Calculated properties

Calculations on Cd₂VAsO₇ (C2/m) (C2/m ordered phase, 0% dissimilar pairs) with DFT (LDA) yield an enthalpy of formation of -1.81 eV per atom.
Calculations on Li₂RhGa intermetallic (F-43m) ((001) biaxial strain, ε = -1.5%) with DFT (PBEsol) yield a N(E) within ~0.2 eV of EF of 0.325 states/eV per atom, a Fermi-surface average of vF of 7.780 10⁵ m/s and a mean in-plane stress (negative in compression) of -1.462 GPa.
With HSE06@PBE, we obtain for cadmium zinc telluride (CdZnTe₂) (R3m) ((0001) biaxial strain, ε = -0.75%) a calculated electronic band gap of 1.71 eV.
Calculations on ScYSi₂O₇ (C2) with DFT (PBE) (remark: doubtful) yield a directionally averaged hole effective mass (harmonic mean) of 2.498 mₑ.
With DFT (PBEsol), we obtain for SrGa₂In₂ intermetallic (Imm2) ((010) biaxial strain, ε = -2.4%) a calculated electronic band gap of 0.00 eV.
Calculations on niobium vanadium nitride (NbVN₂) (Pmm2) (+1.6% (001) biaxial strain, out-of-plane dimension fixed) with DFT (PBE) yield a lowest Γ-point phonon frequency excluding acoustic modes (imaginary reported as negative) of 249.0 cm-1.
With DFT (PBEsol), we obtain for a 2D form of BiAsN₂F₂ a lattice parameter a of 5.149 Å, an avg. NN distance rNN of 1.821 Å and a geometric thickness (center to center of the outermost atoms) of 4.678 Å.
Calculations on Ge₁₃Si (R3m) ((10-10) biaxial strain, ε = -1.5%) with SevenNet-l3i5 (machine-learned potential) yield a volume of 23.1 Å³/atom.
Calculations on Ni₂AgSn intermetallic (Fm-3m) ((111) biaxial strain, ε = +0.8%) with DFT (PBE) yield a density of states at the Fermi level of 0.592 states/eV per atom, a Fermi-surface average of vF of 6.009 10⁵ m/s, an E_strain of 1.355 meV per atom and a mean in-plane stress (negative in compression) of 1.896 GPa.
Calculations on TaMo₃SeTe₇ (P3m1) with DFT (LDA) (remark: doubtful: it includes the strain energy of another functional's geometry) yield an enthalpy of formation of -0.29 eV per atom.
In experiments on unstrained AlSb (F-43m), the band gap is 1.6 eV (300 K). With HSE06@PBE, we obtain for aluminum antimonide (AlSb) (F-43m) ((111) biaxial strain, ε = -1.2%) a calculated electronic band gap of 1.63 eV.
With MACE-MPA-0 (machine-learned potential), we obtain for Hg₄Sn₂S₅Te (P3m1) a volume of 23.9 Å³/atom.
With rigid-ion Morse (force field), we obtain for SnGe3O8 (Cmmm) a volume of 10.0 Å³/atom.
In experiments on BaTiO3 (P4mm), the highest zone-centre phonon is 515 cm⁻¹ (single crystal, Raman). With DFT (LDA), we obtain for tetragonal BaTiO₃ (remark: without LO-TO splitting) a highest Γ-point phonon frequency of 507 cm-1.
With DFT (PBE), we obtain for Ti₂N₂O (Cmc2₁) an enthalpy of formation of -1.83 eV per atom.
With DFT (PBE), we obtain for LaTiO₂S (P4/mmm) (under an applied pressure of 8 GPa) a (V − V0)/V0 of -5.373 %.